Calculated properties

Mn2CoPt2Pd3 (Amm2), external pressure of 20 GPa | PBEsol | average volume per atom 12.7 Å3/atom
TaCu (P4/nmm) | r²SCAN | polycrystalline transverse sound velocity 1.774 km/s | Debye temperature from elastic constants 242.8 K
Ba2SnTe3 (C2/c), under biaxial strain of -0.75% in the (001) plane | HSE06 | theoretical VBM–CBM gap 2.22 eV
Ti3Ag3Au (Amm2) | MACE-MPA-0 (machine-learned potential) (remark: without LO-TO splitting) | highest phonon wavenumber at q = 0 (without LO–TO splitting) 260 cm-1
TaAsTe (P4/nmm) | WC | density of states within about 0.2 eV of the Fermi energy 0.630 states/eV per atom
ordered GeS0.5Se0.25Te0.25 (P4/mmm) | WC (remark: doubtful: it includes the strain energy of another functional's geometry) | heat of formation -0.21 eV per atom
Fe2CoAlC (P4/mmm) | LDA | net magnetic moment μ 0.10 μB per atom
magnesium orthogermanate (Mg2GeO4) (I-42d) | MACE-MPA-0 (machine-learned potential) | K0 95 GPa [lab value: Mg2GeO4 (Pnma): bulk modulus = 124.6 GPa (powder, synchrotron XRD in a diamond-anvil cell)]
β-tellurium(IV) oxide, external pressure of 6 GPa | rev-vdW-DF2 | harmonic average of the effective mass of holes over crystal directions 0.713 mₑ
BeK2SiTeSe3 (P1) | HSE06 | theoretical VBM–CBM gap 3.32 eV
beta-plumbous oxide (Pbcm), uniaxially strained by -1% along [010] | optB88-vdW | average volume per atom 19.8 Å3/atom [lab value: unstrained PbO (Pbcm): volume = 19.08 Å³/atom (diffraction)]
Ca3Ni2O6 (R-3c) | MACE-MPA-0 (machine-learned potential) | K0 124 GPa
C12H16NiO2Se8 (P-1), keeping the C12H16NiO2S8 lattice | HSE06+D3(BJ) | theoretical direct band gap 0.895 eV
H4CoO2F2 (C2/m) | r²SCAN+SOC | net magnetic moment μ 0.33 μB per atom
Re2SiGe (P21) | r²SCAN+SOC | heat of formation -0.01 eV per atom
Ba2AuN (Cmcm), +2% biaxial strain in the (001) plane, other dimensions held | PBEsol | total energy per atom referenced to zero strain 5.949 meV atom⁻¹ | average in-plane stress (σxx + σyy)/2 (tensile > 0) 1.877 GPa
CdPbF6 (R-3), external pressure of 6 GPa | HSE06 | average volume per atom 13.8 Å3/atom
ordered In0.5Ga2.5BP4 (R3m), uniaxially strained by +1.6% along [0001] | PBEsol | average volume per atom 18.7 Å3/atom
MgCu2Cl6 (C2/m) | LDA (remark: doubtful: it includes the strain energy of another functional's geometry) | heat of formation -1.16 eV per atom
LaAs2O4I (P4/mmm) | PBEsol | theoretical VBM–CBM gap 0.00 eV
Ta7Ni (Im-3m) | WC | density of states within about 0.2 eV of the Fermi energy 0.979 states/eV per atom
ordered Sn0.75Si0.25SSe (P2/m) | LDA | theoretical VBM–CBM gap 0.55 eV
ordered Al0.5Ga0.5S (Cm) | HSE06+D3 | ⟨dNN⟩ (S site, 3-fold coordination) 2.320 angstrom
Zr2Pd2InP (I-42d) | HSE06 | theoretical VBM–CBM gap 0.72 eV